Simulation summary

r²SCAN+D4 predicts that the ordered In0.5Ga0.5Sb(100) surface in Pmn21 (slab thickness = 8.9 Å) has an ionization energy of 4.98 eV.

PBE+D3(BJ) gives Tl6Al5GaS3Se9 in P31m a ρ_calc of 5.782 g cm⁻³, an avg. NN distance rNN of 2.553 angstrom, a cell parameter a of 6.711 angstrom, a unit-cell edge length c of 16.48 angstrom, an average bond length from Ga to its 4 closest atoms of 2.602 angstrom and an average bond length from Al to its 4 closest atoms of 2.519 angstrom.

DFT (LDA) gives In3PAs2 in Imm2 (remark: doubtful: it includes the strain energy of another functional's geometry) a formation energy from the elements of -0.18 eV atom⁻¹.

DFT-PBEsol gives the rutile vanadium dioxide(100) surface (slab thickness = 9.1 Å) a work function Φ of 5.73 eV. Experimentally, VO2 (P21/c) has a work function of 4.81 eV.

PET-OMat-S (machine-learned potential) predicts that Fe2NiAl3 in P-3m1 has a formation energy from the elements of -0.46 eV atom⁻¹.

PBE0@PBE gives ferroelectric lithium niobate in R3c a calculated E_gap of 6.15 eV. When it is measured, the band gap is 4.0 eV (trigonal).

DFT-PBE gives the (11-20) surface of TaSiC2 in P63mc (6.4 Å film) an average DOS within approximately ±0.2 eV of the Fermi level of 0.248 states/eV per atom.

hybrid DFT (HSE06) predicts that a two-dimensional crystal of 2H-tungsten disulfide (1-layer-thick film) has an ionization energy of 6.07 eV. Measurements on WS2 (R3m) find an ionisation energy of 5.74 eV (film, 1 layer).